First-principles data

Within DFT (PBEsol), Hg2PdCu3 (P-3m1) is found to have an average volume per atom of 14.7 A^3/atom.
full-Heusler TiCo2Ge (+1% biaxial strain in the (110) plane) was studied in PET-OMat-S (machine-learned potential), where its average volume per atom equals 12.6 A^3/atom.
KAg2PSe4 (I-42m) was studied in HSEsol, where its average volume per atom equals 25.3 A^3/atom.
NaLa2TaO6 (R3) was studied in DFT (PBEsol), where its average volume per atom equals 14.0 A^3/atom.
TaCr7 (I4/mmm) was studied in AM05, where its average volume per atom equals 11.9 A^3/atom.
Within optPBE-vdW, BeZn2Te3 (Imm2) is found to have an average volume per atom of 27.5 A^3/atom.
Rb3LiI8 (Cm) was studied in PET-OMAD-S (machine-learned potential), where its average volume per atom equals 45.1 A^3/atom.
Y2PdAg (P4/mmm) was studied in MS1, where its average volume per atom equals 22.7 A^3/atom.
Sr2AuP (Fm-3m) was studied in PBEsol+D3(BJ), where its average volume per atom equals 24.3 A^3/atom.
rock-salt scandium(III) nitride was studied in DFT (PBEsol), where its average volume per atom equals 11.2 A^3/atom. Measurements on it find a volume of 11.46 Å³/atom (diffraction).
Mg2SiO4 (P-3m1) (+2.4% uniaxial strain along [1-100]) was studied in DFT (PBEsol), where its average volume per atom equals 10.6 A^3/atom. In experiments on unstrained Mg2SiO4 (Pnma), the volume is 10.33 Å³/atom (298 K, diffraction).
RbIrS2 (R-3m) was studied in DFT (PBEsol), where its average volume per atom equals 20.5 A^3/atom.
Within r2SCAN+D3(BJ)-ATM, CO2 (Pnma) (at 2 GPa) is found to have an average volume per atom of 12.3 A^3/atom. Measurements on CO2 (Pa-3) at ambient pressure find a volume of 14.82 Å³/atom (150 K, diffraction).
Within DFT (PBEsol), Ni4SnSiO8 (F-43m) (at 4 GPa) is found to have an average volume per atom of 9.9 A^3/atom.
Na3Au3H4F2 (Cm) was studied in r2SCAN meta-GGA, where its average volume per atom equals 15.0 A^3/atom.
Within HSE06 hybrid DFT, KLi2F3 (I4/mmm) is found to have an average volume per atom of 11.7 A^3/atom.
Within PET-OMAD-S (machine-learned potential), Hf3InN4 (Pm-3m) is found to have an average volume per atom of 11.8 A^3/atom.
Within vdW-DF3-opt2, wurtzite BeS (P63mc) is found to have an average volume per atom of 14.3 A^3/atom.
Ba2AuAs (Fm-3m) was studied in PET-OMat-S (machine-learned potential), where its average volume per atom equals 32.8 A^3/atom.
Within r2SCAN+rVV10, Mg4STe3 (Amm2) is found to have an average volume per atom of 30.3 A^3/atom.
Within MACE-MPA-0+D3(BJ) (machine-learned potential), 2H-stannic sulfide is found to have an average volume per atom of 22.2 A^3/atom.
Within rev-vdW-DF2, Hg2GeSiAs4 (I-4) is found to have an average volume per atom of 25.9 A^3/atom.
Zr4CdSiC2 (P-6m2) was studied in r2SCAN meta-GGA, where its average volume per atom equals 17.3 A^3/atom.
Within HSE03, Ba3Ca (Fm-3m) is found to have an average volume per atom of 60.1 A^3/atom.